{"compound": "Mg7OsMo16O56", "space_group": "P1", "system": "(001) surface", "method": "r²SCAN", "specific surface energy [J/m²]": 0.22}
{"compound": "RaBON", "space_group": "No. 167", "method": "r2SCAN+D4", "G-modulus [GPa]": 21, "Young's modulus of elasticity [GPa]": 58}
{"compound": "Li2SiTeO6", "space_group": "No. 146", "system": "neutral O-site vacancy, O-rich", "method": "r2SCAN+rVV10", "formation energy [eV]": 2.93}
{"compound": "delafossite CuScO2", "space_group": "R-3m", "measured": "optical gap 3.88 eV (3-layer polytype, powder, UV-vis absorption spectra)", "method": "HSE", "theoretical smallest direct band-gap energy E_g,dir [eV]": 3.65}
{"compound": "GaO2H2Cl", "space_group": "No. 14", "method": "derived from HSE06, and from the study of self-trapping (r2SCAN+rVV10, with the carrier's self-interaction removed), with any spin-orbit correction", "theoretical E_g (incl. any SOC shift) − STH level depth [eV]": 2.64}
{"compound": "WMo2Se6", "space_group": "Cmcm", "system": "neutral Se vacancy", "method": "r²SCAN", "net moment change per monovacancy (ΔM_vac) [μ_B]": 0.00}
{"compound": "AlMnZr", "space_group": "No. 63", "method": "r²SCAN", "theoretical density [g/cm3]": 5.53, "decomposition energy ΔE_d (compound minus competing phases) [meV per atom]": -27, "cohesion energy [eV atom⁻¹]": 4.62, "DOS at the Fermi level [per eV per atom]": 0.47}
{"compound": "zirconium(IV) sulfide", "space_group": "No. 194", "method": "r2SCAN+rVV10", "atomic volume [Å³/atom]": 22.4}